First-principles data

According to HSE06+BSE, monoclinic TeO₂ (space group No. 15) (sheared by +4.5% between the [100] and [010] axes) (remark: doubtful: the k-points may have missed a band edge, or a crossing of bands) has an exciton binding energy (lowest direct state) of 0.876 eV.

At the HSE06 hybrid DFT level, tetragonal SrCuSeF (space group No. 129) (constrained to the SrCuSF lattice) shows a theoretical Eg^dir of 3.086 eV. When SrCuSeF (P4/nmm) is measured, the band gap is 2.8 eV (film, UV-vis-NIR optical transmission).

According to r2SCAN meta-GGA, VCr2 (space group P21/m) (on the lattice of VMo2) has a DOS near EF (about ±0.2 eV) of 0.917 states/eV per atom.

According to DFT-LDA, rhombohedral CoNiCl₆ (space group No. 166) (remark: doubtful: the average over energy may be far from the value at the Fermi level itself, and can even change the other way) has a DOS near EF (about ±0.4 eV) of 0.701 states/eV per atom.

According to r2SCAN-L, cubic MnGe (space group No. 221) (constrained to the MnSi lattice) has a DOS near EF (about ±0.2 eV) of 0.866 states/eV per atom, an average band velocity magnitude at EF of 3.199 10⁵ m/s, an electron spin polarization in an energy window around EF of -70.91 % and a largest local magnetic moment (spin contribution) of 0.872 μ_B. In experiments on unstrained MnGe (B20, P213), the ordered moment is 1.81 μB (for Mn, neutron powder diffraction).

At the PET-MAD-S 1.6 (machine-learned potential) level, hexagonal CaRh₃Sn₂ (space group No. 191) shows a second-order elastic constant C44 of 71.03 GPa, a VRH Poisson's ratio of 0.266, a longitudinal wave velocity of the polycrystalline aggregate of 4.917 km/s, a transverse sound velocity vt of the polycrystalline aggregate of 2.777 km/s and a Debye temperature from elastic constants of 339.5 K.

At the r2SCAN+D3(BJ) level, rhombohedral Sn₂PSe₂ (space group No. 166) (uniaxially strained by -1.6% along [112̄0]) shows a volume of 24 Å³/atom.

According to WC, cubic PtBiS (space group No. 198) has a theoretical electronic band gap of 0.0 eV.